Simulation summary

* Ru-Cu-Al compound Ru2CuAl6 [C2/c], under uniaxial strain of -1.5% in the [010] direction: r²SCAN+D3(BJ) atomic volume 16.2 Å³ per atom
* barium lanthanum oxide BaLa5O8 [I-4]: SevenNet-0 (machine-learned potential) atomic volume 16.0 Å³ per atom
* Co-Mn-Ni compound Co2MnNi6 [C2/m]: r²SCAN atomic volume 10.9 Å³ per atom
* Zr3SnSe6Te2 [P1], under 2 GPa pressure: rev-vdW-DF2 atomic volume 26.1 Å³ per atom
* tetragonal beta-Bi2O3, under uniaxial strain of +0.5% in the [110] direction: HSE atomic volume 17.7 Å³ per atom [experiment: unstrained Bi2O3 (P-421c): volume 16.91 Å³/atom (diffraction)]
* Ba2ZnTeO6 [R-3m]: r²SCAN atomic volume 14.1 Å³ per atom
* Fe2PtPdNi4 [P4/mmm]: EAM (force field) atomic volume 11.9 Å³ per atom
* IrAl8 [I4/mmm]: PET-OMat-S (machine-learned potential) atomic volume 15.6 Å³ per atom
* Al [Pm-3n]: DFT-LDA atomic volume 16.0 Å³ per atom [experiment: Al (Fm-3m): volume 16.60 Å³/atom (diffraction)]
* Co2O [P-31m]: r²SCAN atomic volume 10.5 Å³ per atom
* Sr2NbN3 [C2/c], +2% biaxial strain in the (001) plane: HSE atomic volume 18.1 Å³ per atom
* Sc8C2N2Se3S [C2/m], -1.5% biaxial strain in the (001) plane: r²SCAN atomic volume 15.3 Å³ per atom
* vanadium cobalt nickel silicide V3CoNi2Si3 [P3m1]: GGA-PBEsol atomic volume 13.2 Å³ per atom
* ZrSeHBr [R3m]: rev-vdW-DF2 atomic volume 19.0 Å³ per atom
* gamma-Fe, under uniaxial strain of -1.5% in the [110] direction: MS2 atomic volume 12.0 Å³ per atom [experiment: unstrained Fe (Fm-3m): volume 11.58 Å³/atom (diffraction)]
* magnesium copper fluoride MgCu2F12 [P-4m2], under 0.5 GPa pressure: rev-vdW-DF2 atomic volume 13.1 Å³ per atom